## Rb₂ZnAsH (P2₁/m, No. 11)
LDA results
remark: doubtful: it includes the strain energy of another functional's geometry
formation energy: -0.36 eV/atom

## ordered Cd₀.₂Zn₀.₈S₀.₄Te₀.₆ (010) (Cm, No. 8), 4.2 Å thin film
optPBE-vdW results
theoretical smallest direct gap: 2.314 eV

## AgZn₂BO₄ (100) (I4̄2m, No. 121), 7.1 Å thin film
PBEsol results
ionization potential: 6.54 eV

## AlP (P42/mnm)
r2SCAN results
theoretical band gap: 2.16 eV
experiment: AlP (F-43m): band gap 2.45 eV (300 K, indirect absorption edge)

## TiTaNb (P3m1, No. 156), Sc_Ti defect, 1 out of 9
r2SCAN results
lattice constant a: 4.655 Å
lattice constant c: 2.859 Å
mean distance from the doped site to its 14 nearest neighbours: 3.073 Å
change in volume per atom: 1.101 %

## TiMo₃ (010) (Immm, No. 71), 4.4 Å thin film
HSE06 results
work function: 4.48 eV

## Nb₃Mo₉S₆As₂Se₁₆ (Cm, No. 8), dopants far apart
rVV10 results
density of states within about 0.4 eV of the Fermi level: 0.485 states/eV per atom
interaction energy of the pair (negative for attraction): -0.051 eV

## InGaZnO₄ (R3m, No. 160), Mn_In defect, 1 out of 7
r2SCAN results
net spin moment of the cell: 4 μB
largest spin moment on one atom: 3.566 μB

## ordered Hf₀.₄Zr₀.₂Ti₀.₄S₂ (C2/m, No. 12), two-dimensional structure, 1 monolayer
r2SCAN+D3(BJ) results
hole mass (harmonic mean over directions): 0.232 m_e

## Cd₂SnS₂Se (P3m1, No. 156), neutral Se_S defect (next to 6 Cd), 24-site supercell, all Δμ = 0 relative to the elemental phases
r2SCAN+rVV10 results
formation energy: 0.24 eV

## ScNiP (001) (Pnma, No. 62), 14.0 Å thin film
TASK results
density of states within about 0.2 eV of the Fermi level: 0.415 states/eV per atom

## LaAlSi2 (P-3m1), (11-20) surface, 8.3 Å film
r2SCAN results
density of states within about 0.2 eV of the Fermi level: 0.369 states/eV per atom